Calculated properties

Within DFT (r2SCAN), BaSrCa2Zn2N4 [Amm2] is found to have an a of 5.435 Å, a length of lattice vector b of 5.445 Å, a unit cell dimension c of 12.62 Å, a calculated density of 4.372 g/cm^3 and a ⟨dNN⟩ of 2.076 Å.
Measurements on unstrained HfO2 (phase not stated) find a density of 10.2 g/cm³. Within DFT (r2SCAN), cotunnite HfO2 [Pnma] (+3% biaxial strain in the (001) plane) is found to have an a of 5.684 Å, a length of lattice vector b of 3.399 Å, a unit cell dimension c of 6.278 Å, a calculated density of 11.53 g/cm^3, a ⟨dNN⟩ of 2.105 Å and a minimum distance from Hf to its nearest neighbors of 2.101 Å.
MgO5Zn4 [Immm] ((001) plane strained biaxially by +2%) was studied in DFT (r2SCAN), where its a equals 3.076 Å, its length of lattice vector b equals 4.346 Å, its unit cell dimension c equals 14.85 Å, its calculated density equals 6.122 g/cm^3, its ⟨dNN⟩ equals 2.133 Å and its minimum distance from Zn to its nearest neighbors equals 2.138 Å.
TaHf7N4 [P3m1] (+0.8% biaxial strain in the (0001) plane) was studied in DFT (r2SCAN), where its a equals 3.227 Å, its unit cell dimension c equals 20.42 Å, its calculated density equals 13.40 g/cm^3, its ⟨dNN⟩ equals 2.253 Å, its minimum distance from N to its nearest neighbors equals 2.217 Å and its largest N–ligand distance in the first coordination shell equals 2.278 Å.
Within DFT (PBEsol), Ca2MnS3 [C2/m] is found to have an a of 6.709 Å, a length of lattice vector b of 3.856 Å, a unit cell dimension c of 9.358 Å, a calculated density of 3.173 g/cm^3, a ⟨dNN⟩ of 2.689 Å and a β (conventional cell) of 90.16 deg.
Measurements on unstrained GeMgO3 (ilmenite, R-3) find a density of 4.97 g/cm³. GeMgO3 [R3] ((0001) plane strained biaxially by -1.2%) was studied in hybrid DFT (HSE06), where its a equals 4.916 Å, its unit cell dimension c equals 26.68 Å, its calculated density equals 5.172 g/cm^3, its ⟨dNN⟩ equals 1.892 Å, its minimum distance from O to its nearest neighbors equals 1.849 Å and its largest O–ligand distance in the first coordination shell equals 2.152 Å.
Measurements on VPt3 (I4/mmm) find a = 3.839 Å (X-ray powder diffraction). D022 VPt3 [I4/mmm] was studied in DFT (PBEsol), where its a equals 3.839 Å, its unit cell dimension c equals 7.812 Å, its calculated density equals 18.35 g/cm^3, its ⟨dNN⟩ equals 2.715 Å, its minimum distance from Pt to its nearest neighbors equals 2.715 Å and its largest Pt–ligand distance in the first coordination shell equals 2.738 Å.
In the lab, unstrained AgGaTe2 (chalcopyrite, I-42d) shows a = 6.301, c = 11.96 Å (298 K) and a density of 6.05 g/cm³ (X-ray). AgGaTe2 [I-42d] (+1% biaxial strain in the (001) plane) was studied in hybrid DFT (HSE06), where its a equals 6.438 Å, its unit cell dimension c equals 11.99 Å, its calculated density equals 5.783 g/cm^3, its ⟨dNN⟩ equals 2.687 Å, its minimum distance from Te to its nearest neighbors equals 2.646 Å and its largest Te–ligand distance in the first coordination shell equals 2.810 Å.
Within DFT (PBEsol), AuNi2Pd9 [P4/mmm] is found to have an a of 3.844 Å, a unit cell dimension c of 11.47 Å, a calculated density of 12.46 g/cm^3 and a ⟨dNN⟩ of 2.678 Å.
Within hybrid DFT (HSE06), AgAsBaS4 [I-4] is found to have an a of 7.126 Å, a unit cell dimension c of 8.572 Å, a calculated density of 3.421 g/cm^3 and a ⟨dNN⟩ of 2.358 Å.
In the lab, AlB2Mn2 (Cmmm) shows a = 2.92, b = 11.061, c = 2.896 Å (powder XRD, on the paper's own axes). AlB2Mn2 MAB phase [Cmmm] was studied in DFT (r2SCAN), where its a equals 2.868 Å, its length of lattice vector b equals 11.04 Å, its unit cell dimension c equals 2.813 Å, its calculated density equals 5.909 g/cm^3, its ⟨dNN⟩ equals 1.994 Å and its minimum distance from B to its nearest neighbors equals 1.741 Å.
CuNi2Sn4 [R-3m] was studied in DFT (r2SCAN), where its a equals 4.179 Å, its unit cell dimension c equals 25.92 Å, its calculated density equals 8.334 g/cm^3, its ⟨dNN⟩ equals 2.577 Å, its minimum distance from Cu to its nearest neighbors equals 2.498 Å and its largest Cu–ligand distance in the first coordination shell equals 2.744 Å.
Al2In3P3Sb2 [Imm2] (ε_[100] = -0.5%, uniaxial) was studied in DFT (r2SCAN), where its a equals 4.222 Å, its length of lattice vector b equals 4.244 Å, its unit cell dimension c equals 29.98 Å, its calculated density equals 4.543 g/cm^3, its ⟨dNN⟩ equals 2.549 Å and its minimum distance from Al to its nearest neighbors equals 2.432 Å.
Within DFT (r2SCAN), CoMoNi2Si4W [C2] (at a pressure of 12 GPa) is found to have an a of 6.570 Å, a length of lattice vector b of 11.95 Å, a unit cell dimension c of 6.574 Å, a calculated density of 7.974 g/cm^3, a ⟨dNN⟩ of 2.287 Å and a minimum distance from Co to its nearest neighbors of 2.238 Å.
Within hybrid DFT (HSE06), BiMn2Na3O6 [C2/m] (at a pressure of 10 GPa) is found to have an a of 5.612 Å, a length of lattice vector b of 9.159 Å, a unit cell dimension c of 5.631 Å, a calculated density of 5.965 g/cm^3, a ⟨dNN⟩ of 2.032 Å and a minimum distance from Na to its nearest neighbors of 2.186 Å.
RuTa5 [C2/m] ((001) plane strained biaxially by -0.5%) was studied in DFT (r2SCAN), where its a equals 10.28 Å, its length of lattice vector b equals 3.231 Å, its unit cell dimension c equals 6.530 Å, its calculated density equals 16.28 g/cm^3, its ⟨dNN⟩ equals 2.778 Å and its minimum distance from Ta to its nearest neighbors equals 2.774 Å.
C14H12N2S4 [P-1] (at a pressure of 2 GPa) was studied in HSE06+D3, where its a equals 4.230 Å, its length of lattice vector b equals 8.686 Å, its unit cell dimension c equals 9.215 Å, its calculated density equals 1.718 g/cm^3 and its ⟨dNN⟩ equals 1.195 Å.
VMo4Sn [Cmmm] (at 1.5 GPa) was studied in DFT (r2SCAN), where its a equals 4.419 Å, its length of lattice vector b equals 13.20 Å, its unit cell dimension c equals 3.270 Å, its calculated density equals 9.638 g/cm^3, its ⟨dNN⟩ equals 2.713 Å and its minimum distance from Mo to its nearest neighbors equals 2.693 Å.
Within DFT (r2SCAN), AgInSn2Te4 [P2/m] ((100) plane strained biaxially by +3%) is found to have an a of 7.306 Å, a length of lattice vector b of 4.526 Å, a unit cell dimension c of 7.813 Å, a calculated density of 6.668 g/cm^3, a ⟨dNN⟩ of 3.086 Å and a minimum distance from In to its nearest neighbors of 3.073 Å.
Ba2P3Pd3 [Immm] was studied in DFT (r2SCAN), where its a equals 4.312 Å, its length of lattice vector b equals 4.449 Å, its unit cell dimension c equals 34.66 Å, its calculated density equals 6.861 g/cm^3 and its ⟨dNN⟩ equals 2.642 Å.
Within DFT (r2SCAN), Ru2TaTi [Pmma] ((010) plane strained biaxially by +0.5%) is found to have an a of 4.440 Å, a length of lattice vector b of 4.392 Å, a unit cell dimension c of 6.351 Å, a calculated density of 11.55 g/cm^3, a ⟨dNN⟩ of 2.583 Å and a minimum distance from Ta to its nearest neighbors of 2.592 Å.
Within DFT (PBEsol), Pb3SSe3Sn [Cm] is found to have an a of 14.11 Å, a length of lattice vector b of 4.252 Å, a unit cell dimension c of 7.368 Å, a calculated density of 7.704 g/cm^3, a ⟨dNN⟩ of 2.962 Å and a β (conventional cell) of 100.0 deg.
In the lab, AsCu3S4 (enargite, Pmn21) shows a density of 4.4 g/cm³ (mineral, specific gravity). AsCu3S4 [P-43m] was studied in DFT (r2SCAN), where its a equals 5.258 Å, its calculated density equals 4.498 g/cm^3, its ⟨dNN⟩ equals 2.273 Å, its minimum distance from S to its nearest neighbors equals 2.270 Å and its largest S–ligand distance in the first coordination shell equals 2.297 Å.
Within DFT (PBEsol), Al5Co6W [Cmmm] (spin polarisation off) is found to have an a of 4.073 Å, a length of lattice vector b of 12.19 Å, a unit cell dimension c of 5.631 Å, a calculated density of 7.987 g/cm^3 and a ⟨dNN⟩ of 2.462 Å.